DFT results

* TlHfSe₂Cl(001) surface in P2₁/m, No. 11, 8.5 Å thick: r2SCAN+rVV10 VBM depth below vacuum 5.94 eV
* Rh2Ni3, (001) film, about 13 Å thick ({110} on the underlying cubic axes), with Co for the outermost Ni: vdW-DF-cx magnetization M 0.78 Bohr magnetons per atom
* LuAgSn in P31m, No. 157, Sb_Sn (next to 3 Ag and 6 Lu), on 1 of 9 sublattice sites: PBEsol electronic density of states near the Fermi level (within about 0.4 eV) 0.261 states/eV per atom
* Heusler TiPd2Al in Fm-3m, (110) surface, 19.7 Å film: SOGGA work function φ 4.30 eV
* Sn₂TiO₄ in P4₂/mbc, No. 135, P_Sn, on 1 of 8 sublattice sites: HSE06 calculated gap between the highest occupied and lowest unoccupied levels 0.000 eV
* TiS₂I₂ in P1̄, No. 2, two-dimensional crystal, 2 ML: PET-OMat-S+D3(BJ) (machine-learned potential) cleavage energy 0.30 J/m²
* cadmium metagermanate(001) surface in C2/c, No. 15, 7.9 Å thick: N12-SX electron affinity 4.84 eV
* ordered Hf₀.₅Ti₀.₅Se₂ in Imma, No. 74, neutral Fᵢ, 24 atoms per supercell: PBEsol (remark: doubtful) total magnetic moment per cell 0.384 μ_B, largest on-site spin moment 0.088 μ_B
* TiIrGe in Pnma: r2SCAN calculated band gap 0.00 eV [measured: band gap 0 eV (a metal, no gap)]
* aluminum antimonide in Cmcm, No. 63: PBEsol lattice constant a 5.664 angstrom, b lattice parameter 5.838 angstrom, lattice constant c 16.36 angstrom, ρ 5.479 g/cm^3, nearest-neighbor distance averaged over all atoms 2.833 angstrom, mean interatomic distance between aluminum and its 8 nearest neighbouring atoms 2.993 angstrom [measured: AlSb (F-43m): density 4.26 g/cm³ (300 K)]
* Sr₄In₂Ga(101̄1) surface in R3̄m, No. 166, 14.3 Å thick: HSE06 electronic density of states near the Fermi level (within about 0.2 eV) 0.802 states/eV per atom
* LaAgOSe(100) surface in P4/nmm, No. 129, 8.2 Å thick: PBEsol specific surface energy 0.86 J/m²